v2-sregTM predicts that Na3Cs3P2 (space group R-3m, No. 166) has a mean electron mass of 0.18 electron masses.

PET-MAD-S 1.6 (machine-learned potential) predicts that alpha-Ti (space group P63/mmc) (+2.4% biaxial strain in the (10-10) plane) has a lowest optical phonon at the zone centre (negative if imaginary) of 112.0 cm⁻¹.

OFR2 predicts that WMoAl2 (space group Cmmm) has a volume of 15.1 Å³ per atom.

PBEsol gives Ni7Ru (space group Fm-3m, No. 225) a lowest optical phonon at the zone centre (negative if imaginary) of 128.7 cm⁻¹.

HSE06 predicts that WMo3N4 (space group P-6m2, No. 187) (-1.6% uniaxial strain parallel to [11-20]) has a volume of 9.8 Å³ per atom.

PBEsol predicts that CdK2Br2Cl2 (space group C2/m, No. 12) (under biaxial strain of -0.75% in the (001) plane) has a volume of 29.6 Å³ per atom.

LDA gives RuCuCaGe2 (space group I-4m2, No. 119) a density of states within about 0.2 eV of the Fermi level of 0.571 states/eV per atom.

rev-vdW-DF2 predicts that CsMgRbF4 (space group I4mm, No. 107) has a mean electron mass of 0.45 electron masses.

r2SCAN predicts that LiICl2 (space group R-3m, No. 166) (remark: doubtful: it relaxed to a cell whose proportions differ from the given one's by over 8%) has a theoretical smallest direct gap of 2.403 eV.

SevenNet-l3i5 (machine-learned potential) predicts that AgMgF4 (space group P2_1/c, No. 14) has an energy of formation of -2.33 eV per atom.

PBEsol predicts that antifluorite Li2O (+0.5% uniaxial strain parallel to [001]) has a volume of 8.1 Å³ per atom. Experimentally, unstrained Li2O (Fm-3m) has a volume of 8.19 Å³/atom (diffraction).

HISS predicts that Rh2Ti (space group Cmmm, No. 65) has a lowest optical phonon at the zone centre (negative if imaginary) of 95.35 cm⁻¹.